DFT results

AuSrTeF (Cmme, No. 67) by DD-r²SCANH with spin-orbit coupling => minimum direct energy gap less the fundamental gap with the dielectric-dependent hybrid DD-r²SCANH 0.36 eV
Be3La2BaSi3 (P-6m2, No. 187) by r²SCAN+rVV10 => formation energy -0.50 eV per atom
CoNiTl2Cl6 (Pmc2_1, No. 26) by r²SCAN+U+rVV10 => magnetization M 0.00 μB/atom
C14 Co3Nb2Si by r²SCAN (remark: the magnetic order is undecided) => maximum local magnetic moment 0.59 μB, magnetic polarization J 0.00 T, magnitude of the spin polarization at the Fermi level 0.0 %, energetic preference for ferromagnetism over the lowest-lying alternative ordering -3 meV per magnetic atom
MoRbN2 (R-3m, No. 166), non-spin-polarized by PBE => ρ 6.25 g/cm3, crystal binding energy relative to isolated atoms 4.45 eV per atom, density of states at the Fermi energy 1.01 per eV per atom
Ni2NaGeAs (P4/nmm, No. 129) by r²SCAN+rVV10 => ρ 6.09 g/cm3, energy above the convex hull of competing phases 63 meV per atom, crystal binding energy relative to isolated atoms 3.93 eV per atom, density of states at the Fermi energy 0.57 per eV per atom
Mg3Cl5F (P31m) by PET-MAD corrected by r²SCAN+rVV10 => ΔH_fus per unit mass 285 kJ/kg
MoWBr6 (P-31m, No. 162) by r²SCAN+U+rVV10 => formation energy -0.75 eV per atom
GaLi (P6_3/mmc, No. 194) by r²SCAN => ρ 3.77 g/cm3, crystal binding energy relative to isolated atoms 2.55 eV per atom, density of states at the Fermi energy 0.101 per eV per atom
Cs2PuO4 (I4/mmm) by r²SCAN => average volume per atom 20.4 Å3/atom
SrC2O5 (C2) by HSE06 => average volume per atom 14.0 Å3/atom
Co2Se3S (R-3, No. 148) by r²SCAN => G 58 GPa, modulus of elasticity 146 GPa
WPb2O5 (C2/c, No. 15) by r²SCAN => calculated electronic band gap 2.30 eV; vs expt.: band gap = 3.4 eV (powder, UV/Vis reflectance edge)
Cs2CuMnS4 (I-4) by PBE => average volume per atom 28.2 Å3/atom
RuLiF4 (I4_1md, No. 109) by r²SCAN => magnetization M 0.00 μB/atom
AcLuS3 (Cmcm, No. 63) by r²SCAN+rVV10 (remark: the crystal is unstable) => reaction energy for loss of solid sulfur 3.47 eV per S atom
CsOsTeO6 (Imma) by r²SCAN+rVV10 => average volume per atom 14.6 Å3/atom
tungsten sulfide selenide (Pnma, No. 62) by r²SCAN+rVV10 => magnetization M 0.00 μB/atom
caesium perchlorate (Cmcm, No. 63) by r²SCAN => magnetization M 0.00 μB/atom
ZnBaGe2Se6 (P1, No. 1) by r²SCAN+rVV10 => magnetization M 0.00 μB/atom
potassium borofluoride (P-43m, No. 215) by HSE06 => magnetization M 0.00 μB/atom
La4C3 (I-43d) by r²SCAN => formation energy -0.10 eV per atom
4H-carborundum (P6_3mc, No. 186) by r²SCAN => formation energy -0.30 eV per atom; vs expt.: formation enthalpy = -66.6 kJ/mol (4H)
titanium nitride fluoride (I4_1md, No. 109) by r²SCAN => magnetization M 0.00 μB/atom
Bi3Sb2Te4I (R3m, No. 160) by r²SCAN+D4 => magnetization M 0.00 μB/atom
PbHf3 (Pm-3m, No. 221) by r²SCAN => G 51 GPa, modulus of elasticity 132 GPa
Au3AgSe2 (R-3m, No. 166) by HSE06 => calculated electronic band gap 3.46 eV
HfGa2S4 (P6_3/mmc, No. 194) by HSE06 => calculated lowest direct bandgap 2.35 eV
AlTlRbF5 (Pmmm, No. 47) by r²SCAN => magnetization M 0.00 μB/atom
GaEuHF4 (P4/nmm, No. 129) by r²SCAN+rVV10 => average volume per atom 14.6 Å3/atom
TcMnCa2O6 (P2_1/c, No. 14) by r²SCAN => magnetization M 0.00 μB/atom
NiCuBr3Cl (Pc, No. 7) by r²SCAN+U+rVV10 => maximum local magnetic moment 1.64 μB, magnetic polarization J 0.00 T, energetic preference for ferromagnetism over the lowest-lying alternative ordering -4 meV per magnetic atom